[GFN1-xTB (tight binding)] In3Ga2P4As (space group I-4m2): elastic tensor component C44 = 29.60 GPa, ν (Hill average) = 0.329, theoretical Vickers hardness (Hv, empirical model) = 3.992 GPa, polycrystalline longitudinal sound velocity = 4.754 km/s, vt (polycrystal) = 2.402 km/s, elastic-constant Debye temperature TD = 275.1 K
[WC] BaSrFe2O6 (space group P4/mmm), ++− spin pattern (remark: doubtful): magnetization M = 0.2 μ_B/atom
[PBEsol+SOC] CsEuTe2 (space group P63/mmc), -1.2% axial strain in the [0001] direction: density of electronic states g(E) within roughly 0.2 eV on either side of the Fermi level = 1.378 states/eV per atom, largest single-site spin moment (m_max) = 6.317 Bohr magnetons, maximum absolute local orbital moment = 0.619 Bohr magnetons
[PBEsol] Y4GeBiSe2 (space group Imma), pressurized to 1 GPa: density of electronic states g(E) within roughly 0.4 eV on either side of the Fermi level = 0.287 states/eV per atom
[MACE-MPA-0 (machine-learned potential)] Ca2ZnO3 (space group Immm) (remark: without LO-TO splitting): highest Γ-point phonon frequency = 448 cm⁻¹
[LDA] IrMn3Ag2 (space group Pm), -3% biaxial strain in the (001) plane: density of electronic states g(E) within roughly 0.2 eV on either side of the Fermi level = 0.708 states/eV per atom, spin polarization near EF = -1.75 %, largest single-site spin moment (m_max) = 3.320 Bohr magnetons
[r²SCAN] K2SeF2Cl4 (space group I4/mmm): atomic volume = 24 Å³/atom
[PBEsol+DMFT] Co2Ni2GeSi (space group P4mm): maximum PM-phase persistent d-shell moment = 0.416 Bohr magnetons, largest equal-time local magnetic moment of any d shell = 1.412 Bohr magnetons, quasiparticle mass renormalization = 1.576
[PBEsol] Na2SiAsP (space group Ima2): effective mass of electrons = 0.62 m_e
[HSE06] SbAl7P2As6 (space group Pm): average Sb-site bond length (4 nearest neighbors) = 2.711 angstrom
[r²SCAN+rVV10] C3H3BrN2O3 (space group P21/m), at 6 GPa: theoretical minimum direct band gap = 2.839 eV
[PET-MAD-S 1.6+D3(BJ) (machine-learned potential)] Na3TeF (space group Pm-3m), +1.5% biaxial strain in the (001) plane: E_strain = 2.494 meV per atom, average in-plane stress (tensile positive) = 1.352 GPa
[TASK] MoAl2SbO8 (space group Cmmm) (remark: not the ground state): magnetization M = 0.1 μ_B/atom
[GLLB-SC] SiNH6F (space group R3m), pressurized to 0.5 GPa: theoretical E_gap = 9.2 eV
[PBEsol] Sr12Si3GeO4 (space group Pm): theoretical E_gap = 0.3 eV
[r²SCAN+D3(BJ)] CO2 (carbon dioxide) (space group Pbcn): atomic volume = 14 Å³/atom [observed: CO2 (Pa-3): volume = 14.82 Å³/atom (150 K, diffraction)]
[PET-MAD-S 1.6 (machine-learned potential)] V3GaC (space group Cmcm): Voigt–Reuss–Hill shear modulus = 67.48 GPa, Young's modulus (Voigt–Reuss–Hill average) = 178.0 GPa, ν (Hill average) = 0.319, polycrystalline longitudinal sound velocity = 6.250 km/s, vt (polycrystal) = 3.225 km/s, elastic-constant Debye temperature TD = 469.5 K
[PBEsol] VMoCl6 (space group R-3): magnetization M = 0.6 μ_B/atom
[PET-OMat-S (machine-learned potential)] Co4Ge (space group C2/c): E_f = 0.0 eV per atom
[rVV10] C10H11NTe (space group P-1), pressurized to 2 GPa (remark: doubtful: the cell isn't fully relaxed): atomic volume = 9 Å³/atom [observed: C10H11NTe (P-1) at ambient pressure: volume = 11.24 Å³/atom (294 K, diffraction)]
[HSE06] MnNi2Mg3 (space group P4/mmm) (remark: not the ground state; doubtful: it relaxed to a cell whose proportions differ from the given one's by over 8%): E_f = -0.1 eV per atom
[r²SCAN] Sc2ZrNiCu2Ga3 (space group Ima2): E_f = -0.6 eV per atom
[r²SCAN] BaSr2Mg3O6 (space group C2): atomic volume = 16 Å³/atom
[r²SCAN+D3(BJ)] gray arsenic, +1% axial strain in the [1-100] direction: cell length a = 3.781 angstrom, cell length c = 10.57 angstrom, D_calc = 5.744 g cm⁻³, average nearest-neighbour interatomic distance = 2.511 angstrom, smallest first-neighbour distance of arsenic = 2.511 angstrom, maximum first-shell As–neighbour separation r_max = 2.527 angstrom [observed: unstrained As (arsenic type, R-3m): a = 3.768, c = 10.574 Å; unstrained As (grey, R-3m): density = 5.727 g/cm³ (298 K)]
[vdW-DF2] OsNi4 (space group Immm) (remark: doubtful: the average over energy may be far from the value at the Fermi level itself, and can even change the other way): density of electronic states g(E) within roughly 0.2 eV on either side of the Fermi level = 1.429 states/eV per atom
[r²SCAN] CuPt-ordered In2AsSb (space group R3m), at 4 GPa: volumetric strain = -6.688 %
[r²SCAN+D3(BJ)] Ba3Al2O6 (space group I4/mmm) (remark: doubtful: it includes the strain energy of another functional's geometry): E_f = -3.1 eV per atom [observed: Ba3Al2O6 (Pa-3): formation enthalpy = -3508.3 kJ/mol (298 K)]
[LAK] cubic perovskite SrNbO3 (space group Pm-3m), +0.8% isotropic strain within the (111) plane: density of electronic states g(E) within roughly 0.2 eV on either side of the Fermi level = 0.249 states/eV per atom
[PBEsol] Mn2CoGe (space group P4/mmm), +1.5% isotropic strain within the (001) plane: magnetization M = 1.3 μ_B/atom [observed: unstrained Mn2CoGe (F-43m): saturation moment per atom = 0.7475 μB (polycrystal, 5 K, SQUID)]
[PBEsol] Ti3ZrC3 (space group Cmcm): density of electronic states g(E) within roughly 0.4 eV on either side of the Fermi level = 0.440 states/eV per atom, Voigt–Reuss–Hill shear modulus = 136.5 GPa, Young's modulus (Voigt–Reuss–Hill average) = 335.7 GPa, ν (Hill average) = 0.230, polycrystalline longitudinal sound velocity = 8.511 km/s, vt (polycrystal) = 5.040 km/s
[SCAN+rVV10] Nb2SSeTe2 (space group P3m1), +1% biaxial strain in the (0001) plane: density of electronic states g(E) within roughly 0.4 eV on either side of the Fermi level = 0.725 states/eV per atom
[MACE-MPA-0 (machine-learned potential)] Cu6NbVTe8 (space group P-4m2): lowest optical phonon frequency at Γ (imaginary shown as negative) = 40.84 cm⁻¹